Simulation summary

In2Ga2Sb3As (R3m) by PET-OMAD-S (machine-learned potential) => energy of formation -0.08 eV/atom
In3AlP4 (R-3m), +3% uniaxial strain along [0001] by DFT-HSE06 (remark: doubtful) => density of states within about 0.2 eV of the Fermi level 0.320 states/eV per atom
SnMg2F6 (P-62m), +0.5% strain applied along the [0001] axis by PET-OMat-S (machine-learned potential) => energy relative to the unstrained cell 0.086 meV/atom, uniaxial stress, positive in tension 0.390 GPa
rorisite (CaFCl) (P4/nmm) by mBEEF => computed band gap 6.66 eV
PtCu (C2/m) by RPA@r2SCAN => energy relative to the Pmmn structure -20.38 meV/atom
Mg5CuIn (P4/mmm) by DFT-HSE06 => computed band gap 0.00 eV
Ca2HfGeO6 (I4/m) by DFT-HSE06 => volume 11.5 Å³/atom
BaCuGa2 (Cmcm) by DFT-r2SCAN => lattice constant a 4.136 Å, lattice constant b 12.34 Å, lattice constant c 7.161 Å, density 6.187 g/cm³, mean distance to the nearest neighbour 2.707 Å
Sr3Ta2O8 (R-3m) by DFT-PBEsol => volume 15.6 Å³/atom
Na2Ga2GeSn (P-6m2) by SevenNet-l3i5 (machine-learned potential) => lowest optical phonon at the zone centre (negative if imaginary) -108.9 cm⁻¹
ZrGeO4 (I4_1/amd) by DFT-r2SCAN => bulk modulus 212 GPa; vs measured: ZrGeO4 (I41/a): bulk modulus 238 GPa
YbCoIn2 (Cmcm) by MACE-MPA-0 (machine-learned potential) => shear modulus (Hill average) 28.19 GPa, Young's modulus (Hill average) 71.95 GPa, Poisson's ratio (Hill average) 0.276, longitudinal speed of sound in a polycrystal 3.212 km/s, transverse speed of sound in a polycrystal 1.786 km/s, elastic Debye temperature 212.3 K
SrRh2O6 (P-31m) by DFT-r2SCAN => net moment 0.44 μB/atom
MnCrF5 (C2/c) by DFT-HSE06 => largest spin moment on one atom 4.658 μB
TlAuSe (Cmcm) by DFT-PBEsol => energy of formation -0.15 eV/atom
MgTa2S4 (Pnnm) by SOGGA (remark: doubtful) => mean electron mass 0.47 m_e
Mg4IrPtAl2 (P-6m2), (0001) biaxial strain, ε = +2% by DFT-PBEsol => volume 17.8 Å³/atom
Co6PtGe4 (P3m1), +1.5% biaxial strain in the (0001) plane by DFT-r2SCAN (remark: doubtful) => volume 13.4 Å³/atom
A15 V3Au (Pm-3n), +2% uniaxial strain along [110] by DFT-PBEsol => volume 13.9 Å³/atom; vs measured: unstrained V3Au (Pm-3m): volume 15.57 Å³/atom (diffraction)
Zr4PSe5 (C2/m), +2.4% biaxial strain in the (001) plane by DFT-PBEsol => density of states within about 0.2 eV of the Fermi level 0.361 states/eV per atom, energy relative to the unstrained cell 12.21 meV/atom, mean in-plane stress, positive in tension 3.536 GPa
IrSnS4 (P2/m) by rVV10 => volume 20.2 Å³/atom
Mn2CoSi (F-43m), on the lattice of Mn2CoZn by PBEsol+DMFT => largest lasting moment of a d shell in the paramagnet 3.225 μB, largest instantaneous moment of a d shell 3.453 μB
Cu3AgO4 (Cmmm) by DFT-HSE06 (remark: doubtful: it includes the strain energy of another functional's geometry) => energy relative to the Fmmm order 44.26 meV/atom
NaCrS2 (P-3m1) by DFT (LDA) => computed band gap 0.49 eV